Simulation summary

According to PBEsol, CsSnGaCl6 in P312 (remark: doubtful) has a hole mass (harmonic mean over directions) of 8.248 m_e.
According to r²SCAN, MgHg2Zn3S6 in P3m1 (remark: without LO-TO splitting) has a top optical phonon of 388 cm-1.
According to r²SCAN, the calcium aluminum nitride Ca3AlN in No. 221 (at the lattice parameters of Ca3GaN) has a lowest optical phonon at the zone centre (negative if imaginary) of 154.8 cm⁻¹, an electron-phonon coupling constant λ of 0.280 and an electrons' mean free path at 300 K of 6.396 nm.
According to LDA, intermetallic CaAuLi in No. 44 (under 6 GPa pressure) has a density of states within about 0.2 eV of the Fermi level of 0.463 states/eV per atom.
At the r²SCAN level, BAl3P3As in No. 156 (remark: doubtful) shows a static permittivity of 10.1.
According to HSE06, intermetallic AgCu in No. 38 has a density of states within about 0.2 eV of the Fermi level of 0.259 states/eV per atom.
At the PBEsol level, the barium magnesium nitride BaMg2N2 in No. 164 shows a volume of 15.5 Å³/atom.
According to r²SCAN, intermetallic SrCa2Au3 in No. 123 has a resistivity from phonons at 300 K (in the basal plane) of 12.46 μΩ cm, a resistivity from phonons at 300 K (along c) of 15.92 μΩ cm, an electron-phonon coupling constant λ of 0.376 and an electrons' mean free path at 300 K of 8.518 nm.
At the PBEsol level, barium aluminum tantalate (Ba2AlTaO6) in No. 225 (under 2 GPa pressure) (remark: without LO-TO splitting) shows a top optical phonon of 794 cm-1.
According to r²SCAN, Ga3AlN2Sb2 in No. 25 has an energy of formation of -0.07 eV/atom.
According to rVV10, PbZn2SeTe2 in No. 156 has an energy of formation of -0.29 eV/atom.
According to MS-B86bl, V5Pd in Cmmm (-2.25% uniaxial strain along [001]) has a density of states within about 0.2 eV of the Fermi level of 0.889 states/eV per atom.
As measured, TiN (B1, Fm-3m) has a formation enthalpy of -336.2 kJ/mol (298 K). At the MS-B86bl level, titanium(III) nitride (TiN) in No. 194 shows an energy of formation of -1.51 eV/atom.
According to HSE06, Ba4SrAu2S7O in No. 8 ((100) in-plane biaxial strain of +3%, no out-of-plane cell relaxation) (remark: without LO-TO splitting) has a top optical phonon of 502 cm-1.
Experiment gives ZnSiP2 (I-42d) a highest zone-centre phonon of 494 cm⁻¹ (optical phonon spectroscopy). According to r²SCAN, zinc silicon diphosphide (ZnSiP2) in No. 33 (remark: without LO-TO splitting) has a top optical phonon of 501 cm-1.
At the PET-OMat-S (machine-learned potential) level, intermetallic Mn2CoZn in No. 99 (remark: without LO-TO splitting) shows a top optical phonon of 250 cm-1.
According to GLLB-SC, Cs2AuCl in Cmcm has a calculated smallest direct gap of 2.450 eV.
At the PET-OMat-S (machine-learned potential) level, HfSH2 in I4mm shows an energy of formation of -0.78 eV/atom.
According to PBEsol, Co2Sn2Si in P-3m1 (remark: without LO-TO splitting) has a top optical phonon of 390 cm-1.
At the LDA level, the zinc cobalt nitride Zn3CoN in No. 123 (+1% uniaxial deformation along [001]) shows a density of states within about 0.2 eV of the Fermi level of 0.443 states/eV per atom, a spin polarisation near the Fermi level of -5.09 % and a largest spin moment on one atom of 0.482 μB.
At the vdW-DF3-opt2 level, ScZrO in P4/nmm shows a calculated band gap of 0.00 eV.
At the r²SCAN+D3(BJ) level, Bi4Te3S3 in No. 31 shows an energy of formation of -0.32 eV/atom.
According to optPBE-vdW, B2NP in Pmn21 has a mean electron mass of 0.67 m_e.
According to r²SCAN, In3GaS2Te4 in P1 (remark: doubtful: two programs disagree under PBEsol) has a mean distance from Ga to its nearest neighbour of 2.222 Å.
At the PBEsol level, ZrMoGe2Si2 in No. 12 shows an energy of formation of -0.40 eV/atom.
At the PBEsol level, intermetallic HfTiMoNi in No. 216 shows an elastic Debye temperature of 367.8 K.
According to HSE06, MgHg4Se2Te3 in No. 160 (at the lattice parameters of CdHg4Se2Te3) has a calculated band gap of 0.00 eV.
According to optB88-vdW, the iridium palladium silicide IrPdSi2 in No. 31 has a volume of 14.9 Å³/atom.
At the SCAN+rVV10 level, intermetallic Pd3Au in No. 139 shows a volume of 15.2 Å³/atom.
At the MS-B86bl level, CaCd5 in P6/mmm shows an energy of formation of -0.20 eV/atom.
According to PBEsol, NbAl2 in P6/mmm has a density of states within about 0.2 eV of the Fermi level of 0.602 states/eV per atom and a mean Fermi velocity of 4.158 10⁵ m/s.
According to LDA, CuInTeS in No. 9 has a highest zone-centre vibration of the computed cell of 309.4 cm⁻¹ and an energy of mixing from CuInS2 and CuInTe2 in the I-42d structure of 21.06 meV/atom.